Calculations on the tetragonal TaPt (110) surface (space group P4/nmm) (11.8 Å thin film) with DFT (r2SCAN) yield a surface energy γ of 2.1 J m-2. With DFT-PBEsol, we obtain for trigonal Sc2GaF9 (space group P-3m1) an average high-frequency dielectric constant of 2.221, a n_avg (long-wavelength limit, mean over directions) of 1.490 and a Δn (n_e − n_o) of 0.001. In the lab, Bi2OS2 (P4/nmm) shows an optical gap of 0.99 eV (from a Tauc plot that assumes a direct transition, at an unstated temperature, by diffuse reflectance, on a powder). Calculations on Te substituting for S (4-fold site) in Bi2OS2 (space group P4/nmm) (25% Te) with N12-SX (remark: doubtful) yield a calculated largest gap near E_F of 0.910 eV and a calculated HOMO-LUMO energy gap ΔE_HL of 0.910 eV. Calculations on a (100)-oriented film of PdZrSb2 (thickness: approx. 8 Å, indexing: ordered cell, substitution: Bi for outermost Sb) with DFT (r2SCAN) yield a work function Φ of 4.2 eV. Calculations on NaAgZnCdIn2S6 (space group Pm) with DFT (r2SCAN) yield a CBM effective mass of 0.19 m₀. With optPBE-vdW, we obtain for the (100) surface of La6AgIn5 (space group Cmmm) (8.2 Å film) a work function Φ of 3.5 eV. Calculations on the tetragonal Ir3CuAl4 (110) surface (space group P4/mmm) (10.5 Å thin film) with DFT-PBEsol yield a work function Φ of 5.0 eV. Calculations on Ga substituting for Si in PtPdSi (space group P4/nmm) (1 in 8) with PET-OMAD-S (machine-learned potential) yield a substitutional energy of 0.2 eV. Experimentally, IrIn3 (Pnma) has a = 7.456, b = 8.314, c = 5.313 Å (single crystal, 295 K, single-crystal X-ray diffraction, on the paper's own axes). Calculations on orthorhombic IrIn3 (space group Pnma) with DFT (r2SCAN) yield an a-axis lattice constant of 7.505 Å, a cell length b of 8.348 Å, a unit cell dimension c of 5.339 Å, a density of 10.66 g/cm³, a mean nearest-neighbor separation of 2.759 Å and a minimum interatomic distance of 2.758 Å. With HSEsol, we obtain for the monoclinic Sc4BBrCl4 (010) surface (space group C2/m) (7.1 Å thin film) an E_vac − E_VBM of 2.7 eV. With DFT (r2SCAN), we obtain for tetragonal Mo3Ge2Si4 (space group I4/mmm) an a-axis lattice constant of 3.241 Å, a unit cell dimension c of 23.83 Å, a density of 7.234 g/cm³, a mean nearest-neighbor separation of 2.600 Å and a minimum interatomic distance of 2.559 Å. With DFT (LDA), we obtain for the (010) surface of Y2Au (space group Pnma) (14.7 Å film) an average DOS within approximately ±0.2 eV of the Fermi level of 1.077 states/eV per atom. Calculations on the monoclinic BiMnSe3 (100) surface (space group P2_1/m) (12.0 Å thin film) with DFT-PBEsol yield a surface energy γ of 0.3 J m-2. Calculations on a 2D slab of CaOBr with DFT (r2SCAN) yield an E_vac − E_VBM of 7.8 eV. With DFT (r2SCAN), we obtain for substitutional thallium on the indium site (Tl(In)) (site 2 of 2) in tetragonal ordered Y3In0.75Al0.25 (space group P4/mmm) (substituted fraction x = 1/6) a substitutional energy of 0.4 eV. With OFR2, we obtain for hexagonal Ta2RuAl3 (space group P6_3/mmc) a calculated E_g of 0.0 eV. With hybrid DFT (HSE06), we obtain for the (001) surface of Ta3Al2C (space group P4132) (3.5 Å film) (remark: doubtful) a work function Φ of 4.1 eV. With DFT-PBEsol, we obtain for monoclinic CoTi2Se4 (space group C2/m) a minimum interatomic distance of 2.402 Å. With HISS, we obtain for Rb substituting for Ba in BaCaCuO3 (space group P-1) (1 in 6) an average DOS within approximately ±0.4 eV of the Fermi level of 0.077 states/eV per atom. With DFT (r2SCAN), we obtain for the (010) surface of orthorhombic Pu (plutonium) (space group Fddd) (4.1 Å thin film) a mean nearest-neighbor separation of 2.322 Å, a film thickness measured between the outermost atomic centers of 2.555 Å and a minimum interatomic distance of 2.322 Å. With DFT-PBEsol, we obtain for the orthorhombic YSc2CuAl3Ge2 (010) surface (space group Amm2) (11.8 Å thin film) an average DOS within approximately ±0.2 eV of the Fermi level of 0.496 states/eV per atom. With hybrid DFT (HSE06), we obtain for the trigonal Sr6Pt2Pd (10-10) surface (space group P-31m) (12.7 Å thin film) (remark: doubtful: it includes the strain energy of another functional's geometry) a surface energy γ of 0.6 J m-2. With PBEsol+U, we obtain for a (110)-oriented film of LaYRhCu (thickness ~10 Å, Sc replacing the outermost La atoms) a work function Φ of 3.2 eV. With HISS, we obtain for trigonal Au5In2Sb2 (space group P-3m1) a calculated E_g of 0.0 eV. With DFT (r2SCAN), we obtain for substitutional iodine on the tellurium site (I(Te)) (site 1 of 3) in trigonal ordered MoVS2.5Te1.5 (space group P3m1) (substituted fraction x = 1/9) an average DOS within approximately ±0.4 eV of the Fermi level of 0.353 states/eV per atom, a spin polarization P close to the Fermi level of 0.51 %, a total spin moment per cell of 6.254 μ_B and a largest atomic spin magnetic moment of 1.205 μ_B. With hybrid DFT (HSE06), we obtain for the trigonal ScGaAl2O6 (10-10) surface (space group P-3m1) (5.4 Å thin film) a calculated smallest valence-to-conduction band gap at the same k-point of 3.869 eV. Calculations on the orthorhombic ordered InAs0.8Sb0.2 (100) surface (space group Imm2) (8.7 Å thin film) with hybrid DFT (HSE06) yield a calculated E_g of 1.4 eV. With DFT-PBEsol, we obtain for the hexagonal Ru2Co (11-20) surface (space group P-6m2) (4.0 Å thin film) a surface energy γ of 3.3 J m-2. Calculations on the rhombohedral RbLi2YCl6 (11-20) surface (space group R-3) (6.5 Å thin film) with r2SCAN+rVV10 yield an E_vac − E_VBM of 7.3 eV. With DFT-PBEsol, we obtain for trigonal Mg3ZrCu8 (space group P3m1) an average DOS within approximately ±0.4 eV of the Fermi level of 0.430 states/eV per atom. With r2SCAN+D3(BJ), we obtain for a 2D slab of monoclinic Sn3S4Se2 (space group C2/m) (2L) a mean nearest-neighbor separation of 2.594 Å, a thickness excluding van der Waals radii of 9.332 Å and a mean spacing of neighbouring layers of 6.088 Å. With DFT-PBEsol, we obtain for the hexagonal Hf2Mn3Fe (10-10) surface (space group P6_3/mmc) (8.3 Å thin film) a net magnetization of 0.8 μB per atom.